compound & symmetry & theory & ΔE$_f$ [eV/atom] & measured \\
\hline
Sc$_6$IrP$_2$ & P-62m, hexagonal & r²SCAN & -1.03 & - \\
CaAm2(BO3)2 & C2/m & r²SCAN & -2.93 & - \\
C$_{12}$H$_9$BBr$_6$MoN$_4$O$_2$ & P-1, triclinic & r2SCAN+rVV10 & -0.05 & - \\
Na$_5$RuO$_5$ & C2/m, monoclinic & r²SCAN & -1.47 & - \\
SrPt$_2$GaSn & P2$_1$/m, monoclinic & r²SCAN & -0.88 & - \\
Ca2LaAu2 & P21/m & r²SCAN & -0.68 & - \\
SnBiSb$_2$ & R-3m, rhombohedral & r2SCAN+rVV10 & 0.02 & - \\
YbBr$_2$ & Pbcn, orthorhombic & r2SCAN+rVV10 & -2.17 & - \\
Zr$_2$Pd$_9$Bi & P4/mmm, tetragonal & r²SCAN & -0.64 & - \\
WMo11 & Immm & r²SCAN & 0.00 & - \\
C18H15AlCl3P & P-1 & r2SCAN+rVV10 & -0.19 & - \\
SrIn$_2$P$_2$ & P6$_3$/mmc, hexagonal & r2SCAN+rVV10 & -0.78 & - \\
CrAg$_3$Au$_{12}$ & P4/mmm, tetragonal & r²SCAN & -0.06 & - \\
Ca$_2$LaCu$_2$GaO$_7$ & Ima2, orthorhombic & r²SCAN & -2.34 & - \\
alpha-Zr$_5$Si$_4$ & - & r²SCAN & -0.95 & formation enthalpy -195.3 kcal/mol (298 K) \\
Sc2Co & I4/mmm & r²SCAN & -0.23 & Sc2Co (I4/mcm): formation enthalpy -80.2 kJ/mol (give or take 0.02, by direct synthesis calorimetry) \\
Np(PO$_4$)F & Pnma, orthorhombic & r2SCAN+U & -3.20 & - \\
Ba$_6$Au$_5$Sn & Immm, orthorhombic & r²SCAN & -0.75 & - \\
C$_{12}$H$_{20}$N$_6$O$_8$S$_2$Zn & C2/m, monoclinic & r2SCAN+rVV10 & -0.32 & - \\
La3Pd3Ge8 & C2/m & r²SCAN & -0.65 & - \\
ordered Cs$_{0.6}$Li$_{0.4}$I & Imm2, orthorhombic & r2SCAN+rVV10 & -1.63 & - \\
La$_3$CoAl$_3$Sn$_2$ & P-62m, hexagonal & r²SCAN & -0.59 & - \\
Hg$_5$Re$_2$O$_{10}$ & P2$_1$/c, monoclinic & r2SCAN+rVV10 & -1.15 & - \\
TaFeAs & F-43m & r²SCAN & -0.37 & - \\
Ca$_5$Si$_2$Te$_2$ & Cmce, orthorhombic & r2SCAN+rVV10 & -1.20 & - \\
Cs$_2$GdScS$_4$ & P-3m1, trigonal & r2SCAN+rVV10 & -2.06 & - \\
HgAs & R-3m, rhombohedral & r2SCAN+rVV10 & 0.04 & - \\
jacutingaite (HgPt$_2$Se$_3$) & - & r²SCAN & -0.43 & - \\
TiSnSe$_4$ & P2/m, monoclinic & r2SCAN+rVV10 & -0.80 & - \\
ordered SrMg$_2$Ge$_{1.5}$Si$_{0.5}$ & P-4m2, tetragonal & r²SCAN & -0.44 & - \\
Sr$_8$Pd$_2$Pt & C2/m, monoclinic & r²SCAN & -0.44 & - \\
Sr4CaMn2O6S2 & P-4m2 & r²SCAN & -2.58 & - \\